DFT-PBE gives MnZn4Se5 [R3m] a volume per atom of 24.5 Å^3/atom.
DFT-PBEsol predicts that Ba3Hf2SnO9 [P-3m1] has a volume per atom of 14.3 Å^3/atom.
PET-OMat-S (machine-learned potential) gives ordered Hf0.25Zr0.5Ti0.25O2 [P-42m] (at 7.5 GPa) a volume per atom of 10.7 Å^3/atom.
Tersoff (force field) predicts that Ge2Si [I-4m2] (+1% biaxial strain in the (110) plane) has a volume per atom of 22.0 Å^3/atom.
DFT-PBE gives ordered PbS0.5Se0.5 [R-3m] a volume per atom of 28.8 Å^3/atom.
DFT (LDA) predicts that In2PI [P3m1] (at 6 GPa) has a volume per atom of 24.0 Å^3/atom.
TPSS gives ordered Ga0.5Al0.5N [Pmn21] (at 4 GPa) a volume per atom of 10.8 Å^3/atom.
DFT-PBE predicts that PdPtSi2 [Pmn21] (+2% biaxial strain in the (001) plane) has a volume per atom of 15.5 Å^3/atom.
CHGNet 0.3.0 (machine-learned potential) gives Co2Ni2PbGe [P3m1] (at 5 GPa) (remark: doubtful: it relaxed to a cell whose proportions differ from the given one's by over 8%) a volume per atom of 13.7 Å^3/atom.
DFT-PBEsol gives rock-salt TiC [Fm-3m] a volume per atom of 9.9 Å^3/atom. Experimentally, it has a volume of 10.13 Å³/atom (diffraction).
DFT-PBEsol gives Hf4Ti3N7 [R-3m] a volume per atom of 10.5 Å^3/atom.
r2SCAN+rVV10 predicts that C [Fd-3m] has a volume per atom of 5.6 Å^3/atom. When it is measured, the volume is 5.67 Å³/atom (323 K, diffraction).
DFT-PBEsol gives ScIn2GaO6 [R3] (+3% biaxial strain in the (0001) plane) a volume per atom of 12.1 Å^3/atom.
PET-MAD-S 1.6 (machine-learned potential) gives IrWO5 [Amm2] (+1% uniaxial strain along [010]) a volume per atom of 13.1 Å^3/atom.
DFT-PBE gives TaNb2N3 [P-3m1] (at 2.5 GPa) a volume per atom of 10.7 Å^3/atom.
DFT (LDA) predicts that Al3NPAs [P3m1] (-0.8% biaxial strain in the (0001) plane) has a volume per atom of 16.9 Å^3/atom.